First-principles data

GGA-PBEsol run on Pt₃Ti₅ (P-4m2) finished: average volume per atom = 15 Å³ per atom
GGA-PBEsol run on CuGd₂O₄ (I4/mmm), -2.4% [100] uniaxial strain finished: average volume per atom = 12 Å³ per atom [expt.: unstrained CuGd2O4 (I4/mmm): volume = 12.75 Å³/atom (diffraction)]
GGA-PBEsol run on Ti₂SrEuO₆ (I-42m), at 6 gigapascals finished: average volume per atom = 11 Å³ per atom
r²SCAN run on PtAu5 (P-62m) finished: average volume per atom = 17 Å³ per atom
PET-OMat-S (machine-learned potential) run on Ni₄Co₂FeMn (Pmm2) finished: average volume per atom = 11 Å³ per atom
GGA-PBEsol run on Ga3B4As4Sb3 (R3m) finished: average volume per atom = 19 Å³ per atom
r²SCAN run on NiAuSn8 (C222), -2% biaxial strain in the (001) plane finished: average volume per atom = 23 Å³ per atom
GGA-PBEsol run on Ga₂Al₂BaO₇ (P6₃/m), at 4.5 gigapascals finished: average volume per atom = 12 Å³ per atom
HISS run on BiNbTi (P4/nmm) finished: average volume per atom = 19 Å³ per atom
r²SCAN run on Cd₂Ni₃Pt₃ (Pmmm), FM state (remark: doubtful) finished: average volume per atom = 15 Å³ per atom
r2SCAN+rVV10 run on PtVTa₅Sb (Pmm2) finished: average volume per atom = 17 Å³ per atom
r²SCAN run on La2Ni4CuSi3 (P-4m2), -1.5% biaxial strain in the (110) plane finished: average volume per atom = 16 Å³ per atom
r²SCAN run on Ru₂Cr (C2/m), +2.4% biaxial strain parallel to (001) finished: average volume per atom = 13 Å³ per atom
GGA-PBEsol run on Ga₂MgTe₄ (Aem2) finished: average volume per atom = 31 Å³ per atom
r²SCAN run on Sr4Sb2Se (I4/mmm) finished: average volume per atom = 39 Å³ per atom
r²SCAN run on ZnWO4 (I41/a) finished: average volume per atom = 11 Å³ per atom [expt.: ZnWO4 (P2/c): volume = 11.07 Å³/atom (293 K, diffraction)]
MACE-MPA-0 (machine-learned potential) run on Tl₄HgP₄Te (R3m) finished: average volume per atom = 29 Å³ per atom
GGA-PBEsol run on InMn₅ (Cmmm), +1% [010] uniaxial strain finished: average volume per atom = 12 Å³ per atom
r²SCAN run on La2AgSi (Fm-3m) finished: average volume per atom = 27 Å³ per atom
rev-vdW-DF2 run on In₃B₃N₄P₂ (Amm2), at 10 gigapascals finished: average volume per atom = 13 Å³ per atom
HSE run on beta-MoB (Cmcm), -0.8% uniaxial strain along [010] finished: average volume per atom = 10 Å³ per atom [expt.: unstrained MoB (I41/amd): volume = 10.23 Å³/atom (diffraction)]
HSE run on Cu3As2O8 (P-1), -1.5% uniaxial strain along [100] (remark: not the ground state) finished: average volume per atom = 12 Å³ per atom [expt.: unstrained Cu3As2O8 (P21/c): volume = 11.89 Å³/atom (diffraction)]
GGA-PBEsol run on NaCl-type LaSb finished: average volume per atom = 34 Å³ per atom [expt.: volume = 33.93 Å³/atom (diffraction)]
GGA-PBEsol run on alpha-PbO2-type SnO2 (Pbcn) finished: average volume per atom = 12 Å³ per atom [expt.: SnO2 (P42/mnm): volume = 11.97 Å³/atom (diffraction)]
BEEF-vdW run on Pt₃V₂ (Immm), at 3 gigapascals finished: average volume per atom = 15 Å³ per atom
rev-vdW-DF2 run on HI3 (P21/m), at 6 GPa finished: average volume per atom = 26 Å³ per atom
GGA-PBEsol run on CoNiGe2Si2 (R3m), +3% biaxial strain in the (0001) plane finished: average volume per atom = 14 Å³ per atom
MS1 run on CrPt6Sn (P4/mmm) finished: average volume per atom = 15 Å³ per atom
r2SCAN+D3(BJ) run on AlZnV₄C₂ (P-6m2) finished: average volume per atom = 12 Å³ per atom
MACE-MPA-0 (machine-learned potential) run on InTe (Fm-3m) finished: average volume per atom = 31 Å³ per atom [expt.: volume = 29.22 Å³/atom (diffraction)]
GGA-PBEsol run on Mn2Pd3Ag4Au2 (C2/m), spins alternating (001) planes finished: average volume per atom = 16 Å³ per atom
r²SCAN run on WBaP₃ (C2/m) finished: average volume per atom = 26 Å³ per atom